First-principles data

Crystal & Symmetry & Case & experimental value & Theory & Remark & Result \\
\hline
TaNbCo4 & P-6m2 & - & - & PET-OMat-S (machine-learned potential) & - & elastic constant C44 76.29 GPa \\
CuCo & R-3m, no. 166 & -0.75% uniaxial strain along [11-20] & - & DFT-PBE & - & volume 11.4 Å³/atom \\
AlInN2 & P-6m2, no. 187 & - & - & DFT (LDA) & - & lattice constant a 3.522 Å; lattice constant c 4.557 Å; density 5.758 g/cm³; mean distance to the nearest neighbour 2.034 Å \\
Be3HgS3Se & P3m1, no. 156 & - & - & WC & - & hole mass (harmonic mean over directions) 0.631 m_e \\
Sn2BiTaO6 & Amm2 & - & - & DFT-PBEsol & - & volume 16.2 Å³/atom \\
PbGe2 & P3m1, no. 156 & - & - & PBE+SOC & - & density of states within about 0.4 eV of the Fermi level 0.298 states/eV per atom \\
InGa3B2Sb6 & P3m1 & - & - & optB88-vdW & - & theoretical band gap 0.00 eV \\
W2TeMoO12 & Pmmm, no. 47 & at 3 GPa & - & DFT-PBEsol & - & lattice constant a 3.781 Å; lattice constant b 7.556 Å; lattice constant c 7.560 Å; density 6.021 g/cm³; mean distance to the nearest neighbour 1.887 Å; shortest distance from Te to its first shell of neighbours 1.891 Å \\
AlNi & C2/m, no. 12 & +2% biaxial strain in the (010) plane & - & SCAN & doubtful: the average over energy may be far from the value at the Fermi level itself, and can even change the other way & density of states within about 0.2 eV of the Fermi level 0.499 states/eV per atom \\
W2Ti2S7Se & Cm & - & - & rev-vdW-DF2 & - & formation energy -1.12 eV/atom \\
HfFe2BaO6 & R3, no. 146 & - & - & MACE-MPA-0 (machine-learned potential) & - & volume 12.9 Å³/atom \\
Se5S & C2, no. 5 & - & - & PBE+D3(BJ) & - & volume 24.1 Å³/atom \\
MgFBr & P6_3/mmc, no. 194 & +2.4% uniaxial strain along [1-100] & - & DFT-r2SCAN & - & hole mass (harmonic mean over directions) 1.646 m_e; energy relative to the unstrained cell 0.231 meV/atom; uniaxial stress, positive in tension 0.148 GPa \\
MnP-type WP & Pnma & at 12 GPa & - & DFT-PBE & - & longest distance from W to its first shell of neighbours 2.511 Å; change in volume -4.859 % \\
cubic perovskite NbCaO3 & Pm-3m, no. 221 & - & - & DFT-r2SCAN & doubtful: it includes the strain energy of another functional's geometry & formation energy -2.88 eV/atom \\
wurtzite CuCl & P63mc & +1% uniaxial strain along [1-100] & unstrained CuCl (F-43m): highest zone-centre phonon = 166 cm⁻¹ (4.2 K, inelastic neutron scattering) & PET-OMat-S+D3(BJ) (machine-learned potential) & without LO-TO splitting & highest zone-center phonon frequency 277 cm-1 \\